Computed values

r2SCAN+rVV10 predicts that the (010) Ca₅MnP₄ surface (Cm) (6.1-Å-thick slab) (remark: not the ground state) has a net spin moment of 0.50 Bohr magnetons per atom.

DFT-r2SCAN gives Mn substituting for Pt in L10 CoPt (P4/mmm) (12.5% Mn) a DOS near EF (about ±0.4 eV) of 0.834 states/eV per atom, a DOS spin polarization near EF of -62.23 %, a total magnetic moment per cell of 22.48 Bohr magnetons and a largest local spin magnetic moment μ_spin of 3.672 Bohr magnetons.

DFT-HSE06 gives a Cd dopant on a Mg site (CdMg) in MgPd₄In₃ (I4/mmm) (1-in-4 replacement) a substitution energy E_sub of 0.70 eV.

DFT-r2SCAN gives the (100) surface of Eu2CN2Cl2 (C2/m) (9.4 Å film) an E_vac − E_VBM of 1.75 eV.

DFT-HSE06 predicts that the (100) surface of Ti5Te (Cmmm) (6.0 Å film) has a workfunction of 3.83 eV.

r2SCAN+D3(BJ)+SOC predicts that Sc₂BiSe (C2/m) has a DOS near EF (about ±0.4 eV) of 0.500 states/eV per atom.

DFT (LDA) predicts that TiPd2Zn3 (P4mm) has a DOS near EF (about ±0.2 eV) of 0.733 states/eV per atom and a largest local spin magnetic moment μ_spin of 0.001 Bohr magnetons.

N12 predicts that Sn substituting for Mn (site 1 of 2) in CoMn2TiO6 (R3) (1 in 8) (remark: doubtful) has a substitution energy E_sub of 1.11 eV.

MACE-MPA-0+D3(BJ) (machine-learned potential) gives a two-dimensional crystal of HfSn₃S₄Se₄ (Cm) (1-layer) a ΔHf of -0.61 eV atom⁻¹.

DFT-PBEsol predicts that a Ba dopant on a Lu site (BaLu) in LiLuC₂O₆ (R3̄) (1-in-4 replacement) has a total magnetic moment per cell of 1 Bohr magnetons and a largest local spin magnetic moment μ_spin of 0.039 Bohr magnetons.

DFT-r2SCAN predicts that the (110) LaAu₂ surface (Imma) (3.9-Å-thick slab) has a DOS near EF (about ±0.2 eV) of 0.786 states/eV per atom.

DFT-HSE06 predicts that CaPbHgO₂Cl₂ (Cm) has an atomic volume of 21.1 Å^3/atom.

MACE-MPA-0 (machine-learned potential) gives CoAg₂Cu₂ (I4/mmm) an elastic modulus C44 of 58.60 GPa, a Voigt-Reuss-Hill Poisson ratio ν_VRH of 0.346, a longitudinal sound velocity vl (polycrystalline) of 4.125 km/s, a vt (polycrystal) of 2.000 km/s and an elastic-constant Debye temperature TD of 275.9 K.

DFT-PBEsol predicts that a P dopant on an O site (PO) (site 1 of 5) in ScAlTiO₅ (Cmc2₁) (1-in-30 replacement) has a total magnetic moment per cell of 1 Bohr magnetons and a largest local spin magnetic moment μ_spin of 0.501 Bohr magnetons.

BEEF-vdW predicts that the (010) Cd₄S₃Se surface (C2/m) (5.8-Å-thick slab) (remark: doubtful: it includes the strain energy of another functional's geometry) has an E_surf of 0.69 J m-2.

DFT-r2SCAN gives the (100) surface of MnBiS2Br (C2/m) (6.2 Å film) (remark: not the ground state) a largest local spin magnetic moment μ_spin of 4.482 Bohr magnetons.

DFT-PBEsol gives a neutral O vacancy (next to 1 Ir) in IrIn2O6 (Pnnm) (36-atom cell) a DOS near EF (about ±0.4 eV) of 0.556 states/eV per atom.

DFT (LDA) gives the (0001) La₂Pd₆Al surface (R3̄m) (11.6-Å-thick slab) (remark: doubtful: it includes the strain energy of another functional's geometry) an E_surf of 1.21 J m-2.

DFT (LDA) predicts that ZrPd₃ (I4/mmm) has an atomic volume of 15.4 Å^3/atom. In the lab, ZrPd3 (P63/mmc) shows a volume of 15.74 Å³/atom (diffraction).

DFT-PBEsol gives W substituting for Ga in Ti2GaC MAX phase (P63/mmc) (1 in 8) a substitution energy E_sub of 2.97 eV.

PET-OMat-S (machine-learned potential) gives a neutral Cr vacancy defect (VCr) in AgCr₄AlS₈ (F4̄3m) (pure-element reservoirs, 28-atom supercell) (remark: not the ground state) a defect formation energy of 3.45 eV.

DFT-PBEsol gives Fe substituting for Ge in post-perovskite MgGeO3 (Cmcm) (25% Fe) a total magnetic moment per cell of 2 Bohr magnetons and a largest local spin magnetic moment μ_spin of 1.592 Bohr magnetons.

r2SCAN+SOC predicts that neutral antisite Cu on the Ta sublattice (CuTa) in TaCuGe₂ (P4/nmm) (pure-element reservoirs, 32-atom supercell) (remark: doubtful: it includes the strain energy of another functional's geometry) has a defect formation energy of 2.25 eV.

r2SCAN+D4 gives a neutral Cd vacancy defect (VCd) in CdZn₃Te₄ (P4̄m2) (pure-element reservoirs, 32-atom supercell) a defect formation energy of 2.55 eV.

DFT-r2SCAN gives a Sb dopant on a Te site (SbTe) in a sheet of HfZrS₂Te₂ (doped with 25% antimony) (remark: doubtful) a workfunction of 5.58 eV.

SevenNet-0 (machine-learned potential) predicts that Tl2SeSO4F2 (Pm) has a Γ-point frequency of the computational cell's topmost phonon branch of 1037 cm-1 and a mixing enthalpy with respect to P21/m TlSeO₂F and P21/m TlSO₂F of 4.102 meV atom⁻¹.

DFT-r2SCAN predicts that the (100) CuZn₂Al surface (Pmmn) (4.3-Å-thick slab) (remark: doubtful) has a workfunction of 4.49 eV.

Stillinger-Weber (force field) predicts that Zn7S3TeSe3 (Cm) has a compression modulus of 81 GPa.

r2SCAN+rVV10 predicts that an As dopant on an Al site (AsAl) in RuAl₂ (I4/mmm) (1-in-18 replacement) has a total magnetic moment per cell of 1.998 Bohr magnetons and a largest local spin magnetic moment μ_spin of 0.243 Bohr magnetons.

r2SCANh gives NaLuRuH6 (F-43m) a theoretical largest Eg near the Fermi energy of 3.806 eV and a theoretical highest occupied to lowest unoccupied eigenvalue gap of 3.806 eV.

DFT-HSE06 gives a neutral Ta vacancy defect (VTa) (next to 4 Ir, 4 Rh and 4 Ta) in Ta₃IrRh₂ (P4/mmm) (24-atom supercell) a DOS near EF (about ±0.4 eV) of 0.599 states/eV per atom.

HSE12 gives the (11-20) surface of InAl2BAs4 (R3m) (7.9 Å film) a theoretical band gap Eg of 1.66 eV.